DFT results

Within LDA (VWN), VPtSe4 [P2/m] is found to have a net moment of 0.20 μB/atom.

Within DFT-PBEsol, Cs2LiInCl6 [R-3m] is found to have an energy of formation of -1.75 eV/atom.

Within DFT-PBEsol, Sn2SiGe3 [P3m1] is found to have a volume of 26.1 Å³/atom.

Within DFT-PBE, In2AlAs2Sb [P3m1] (at 4 GPa) is found to have a lowest optical phonon at the zone centre (negative if imaginary) of 19.94 cm⁻¹.

Nb5C2N3 [R-3m] ((10-10) in-plane biaxial strain of -0.5%) was studied in DFT-PBE, where its volume equals 11.0 Å³/atom.

Within DFT-PBEsol, NaFeO2 [R-3m] (+0.8% strain applied along the [0001] axis) is found to have a net moment of 0.25 μB/atom.

Within MACE-MPA-0 (machine-learned potential), CoPtCu [P3m1] is found to have an energy of formation of 0.03 eV/atom.

Measurements on unstrained ZrI4 (cubic, Pa-3) find a density of 4.85 g/cm³ (298 K). ZrI4 [P-43m] ((001) in-plane biaxial strain of -1%) was studied in rev-vdW-DF2, where its density equals 4.340 g/cm³, its mean distance to the nearest neighbour equals 2.691 Å, its shortest distance from Zr to its first shell of neighbours equals 2.691 Å, its longest distance from Zr to its first shell of neighbours equals 2.691 Å and its strain normal to the (001) plane equals 0.737 %.

Within rVV10, NbS2 [P-3m1] (8 GPa) is found to have a density of states within about 0.2 eV of the Fermi level of 0.465 states/eV per atom and a mean Fermi velocity of 5.584 10⁵ m/s.

NbZr2TiSi4 [Pm] was studied in DFT-PBE, where its volume equals 16.5 Å³/atom.

IrNi3Ge2Si2 [Pm] ((001) in-plane biaxial strain of +1%) was studied in revPBE, where its density of states within about 0.2 eV of the Fermi level equals 0.303 states/eV per atom, its energy relative to the unstrained cell equals 1.966 meV/atom and its mean in-plane stress, positive in tension equals 2.301 GPa.

LiF [Fm-3m] (+1% uniaxial strain along [001], other dimensions held) was studied in PBEsol+D3, where its energy relative to the unstrained cell equals 0.365 meV/atom and its uniaxial stress, positive in tension equals 1.440 GPa.

ZrSiC2 [P63mc] ((0001) in-plane biaxial strain of +2%) was studied in GW (G0W0 from PBEsol), where its calculated smallest direct gap equals 1.299 eV.

Within MACE-MPA-0 (machine-learned potential), Pd2InSb [Pmma] (remark: without LO-TO splitting) is found to have a top optical phonon of 180 cm-1.

Within DFT-PBEsol, CoAgCu [P3m1] is found to have an energy of formation of 0.30 eV/atom.

Pd2AuAg [Fm-3m] was studied in DFT (LDA) (remark: without LO-TO splitting), where its top optical phonon equals 192 cm-1.

Within PBE+D3(BJ), HfZrSe4 [P-3m1] (+2% biaxial (0001) strain at constant perpendicular cell length) is found to have a lowest optical phonon at the zone centre (negative if imaginary) of 24.22 cm⁻¹.

Within DFT-PBEsol, Ni2PCl [P3m1] is found to have a net moment of 0.11 μB/atom.

MgHg3S3Se [Pm] ((001) in-plane biaxial strain of -1%) was studied in SevenNet-0 (machine-learned potential), where its volume equals 26.8 Å³/atom.

Zn2AsI [P-6m2] (at 2 GPa) was studied in DFT (LDA), where its density of states at the Fermi level equals 0.211 states/eV per atom and its mean Fermi velocity equals 6.164 10⁵ m/s.

Within DFT-r2SCAN, PbSrZr2O6 [Amm2] (remark: doubtful: it includes the strain energy of another functional's geometry) is found to have an energy of formation of -3.14 eV/atom.

Experiment gives unstrained CdSe (P63mc) a volume of 28.05 Å³/atom (diffraction). wurtzite CdSe ((0001) in-plane biaxial strain of +1.5%) was studied in DFT-PBE, where its volume equals 30.3 Å³/atom.

Within DFT-r2SCAN, NbWCo6 [P-6m2] (spins ferromagnetic) is found to have a density of states within about 0.2 eV of the Fermi level of 0.437 states/eV per atom, a spin polarisation near the Fermi level of -31.37 % and a largest spin moment on one atom of 0.731 μB.

Within BLYP, TaVO5 [Pm] is found to have a hole mass (harmonic mean over directions) of 1.957 m_e.

Y2In2AlN5 [R-3m] (+2% biaxial strain in the (0001) plane) was studied in PET-OMAD-S (machine-learned potential), where its energy relative to the unstrained cell equals 11.08 meV/atom and its mean in-plane stress, positive in tension equals 6.899 GPa.

Within GFN1-xTB (tight binding), B2NP [R3m] ((11-20) in-plane biaxial strain of +1.6%) is found to have a lowest optical phonon at the zone centre (negative if imaginary) of 284.3 cm⁻¹.

Within DFT-r2SCAN, CoNi3Ge2Si2 [Pmm2] is found to have a calculated band gap of 0.00 eV.

Within MS2, GaAlSbAs [R3m] is found to have a volume of 25.7 Å³/atom.

Measurements on Cs2Te (Pnma) find a density of 4.3 g/cm³ (pycnometric). Within DFT-PBE, Cs2Te [P63/mmc] is found to have a density of 4.311 g/cm³, a mean distance to the nearest neighbour of 3.886 Å, a lattice constant a of 6.423 Å, a lattice constant c of 8.481 Å and a mean distance from the Te site to its 3 nearest neighbours of 3.709 Å.

Within revPBE, Li3LaBi2 [P-3m1] ((0001) in-plane biaxial strain of -1%) (remark: doubtful: the gap is so narrow that the bands may be crossed or inverted) is found to have a calculated smallest direct gap of 0.627 eV.

Experiment gives PbAs2S4 (Pnma) a volume of 23.16 Å³/atom (diffraction). Within DFT-PBE, PbAs2S4 [Pnma] is found to have a volume of 23.5 Å³/atom.

BaTiIr6Si4 [P6/mmm] was studied in DFT-PBE, where its spin polarisation near the Fermi level equals 30.98 % and its largest spin moment on one atom equals 0.863 μB.